DFT results

Within PBE+D3(BJ), Mo2NbSe8W [P3m1] (P = 8 GPa) is found to have a near-Fermi-level density of states (DOS, window half-width ≈ 0.4 eV) of 0.214 states/eV per atom.
Co3Ti2V [P3m1] (P = 6 GPa) was studied in PBE, where its magnetic moment per atom equals 0.19 μ_B/atom.
GaInO6Sc2 [Cm] was studied in PBE, where its E_form equals -2.51 eV atom⁻¹.
MoPtSe4 [P2/m] was studied in GFN1-xTB (tight binding) (remark: doubtful: it relaxed to a cell whose proportions differ from the given one's by over 8%), where its calculated energy band gap equals 0.00 eV.
antifluorite K2O (uniaxially strained by +1.6% along [111], zero transverse strain) was studied in PBEsol, where its frequency of the lowest Γ-point optical mode (negative values denote imaginary frequencies) equals 152.4 cm⁻¹, its mean electronic dielectric constant ε∞ equals 3.210, its directionally averaged long-wavelength refractive index equals 1.792 and its birefringence (ne − no) equals -0.003.
In experiments on unstrained Fe1.5Co1.5Si (alloy, Fm-3m), the saturation moment per atom is 1.405 μB (1.8 K, SQUID magnetometry). Within LDA, Co3Fe3Si2 [R3m] (+1% biaxial strain in (0001), no Poisson relaxation) is found to have a magnetic moment per atom of 1.22 μ_B/atom.
Within PET-MAD-S 1.6 (machine-learned potential), Hf3N4Ti [I4/mmm] (+2.4% biaxial strain in (001), no Poisson relaxation) is found to have a strain energy of 22.55 meV/atom and an average of the two in-plane principal stresses (tension taken as positive) of 12.56 GPa.
Os [P63/mmc] (+0.75% biaxial strain in the (0001) plane) was studied in PET-OMat-S (machine-learned potential), where its frequency of the lowest Γ-point optical mode (negative values denote imaginary frequencies) equals 158.1 cm⁻¹.
Within PBE, InSbTe3 [Immm] (at 2 GPa) is found to have a maximum first-shell bond length around tellurium of 3.273 Å and a ΔV/V0 of -4.127 %.
Within PBE, HfPbGeSiO8 [P-1] (remark: doubtful: it includes the strain energy of another functional's geometry) is found to have an E_form of -1.93 eV atom⁻¹.
Within PBE+U, Eu3In2Pt2Tb5 [F-43m] is found to have a mean atomic volume of 29.2 Å3/atom.
Experiment gives O2Zr (tetragonal, P42/nmc) a smallest direct gap of 5.87 eV (film, nanostructure, 5 nm layers in Al2O3 nanolaminate, Al2O3 absorption subtracted, optical transmission and reflection). Within HSE06@PBE, tetragonal O2Zr (biaxially strained by +2% in the (110) plane) is found to have a calculated smallest direct gap of 6.062 eV.
Within r²SCAN, KNbO3 [P4mm] (-2.25% uniaxial strain along [110], other dimensions held) (remark: doubtful) is found to have a directionally averaged hole effective mass (harmonic mean) of 1.469 m_0.
MgO6ReSr2 [Fm-3m] (strained +6.75% in shear between [001] and [110]) was studied in PBEsol, where its near-Fermi-level density of states (DOS, window half-width ≈ 0.2 eV) equals 0.368 states/eV per atom, its spin polarization near the Fermi level equals 68.52 % and its largest single-site spin moment (m_max) equals 0.706 μB.
HgMnSSe [P3m1] was studied in PBEsol, where its volumetric mass density equals 6.110 g cm⁻³, its average nearest-neighbour interatomic distance equals 2.444 Å, its lattice constant a equals 4.144 Å, its c equals 6.699 Å and its mean bond length between the Mn site and its 4 nearest neighbours equals 2.479 Å.
HfN2W [P-6] (biaxially strained by +2.25% in the (0001) plane) was studied in r²SCAN, where its mean atomic volume equals 11.9 Å3/atom.
MgS4Sc2 thiospinel (initial space group I-42d) was studied in PET-OMat-S (machine-learned potential), where its E_form equals -1.79 eV atom⁻¹.
Within PBEsol, YScAl2O6 [Imm2] is found to have an average electron effective mass of 1.39 m_0.
Cd3MgO8Sn4 [P3m1] was studied in WC, where its average electron effective mass equals 0.71 m_0.
CdCl4Mg [P2/m] was studied in LDA (remark: doubtful: it includes the strain energy of another functional's geometry), where its E_form equals -1.65 eV atom⁻¹.
SbSn [P4/mmm] (uniaxially strained by +1.5% along [110], zero transverse strain) was studied in WC (remark: doubtful), where its ⟨vF⟩ equals 11.61 10⁵ m/s and its strain energy equals 1.713 meV/atom.
Within PW91, AlO4ScZn [R3m] (-3.6% biaxial strain in (0001), no Poisson relaxation) (remark: doubtful) is found to have a directionally averaged hole effective mass (harmonic mean) of 1.899 m_0.
Within r²SCAN, TlCrSe2O8 [C2/m] is found to have a largest single-site spin moment (m_max) of 2.860 μB.
Within PBEsol, Ge2HfN4 [Pm] (+4.5% biaxial strain in (010), no Poisson relaxation) is found to have an average of the two in-plane principal stresses (tension taken as positive) of 14.09 GPa.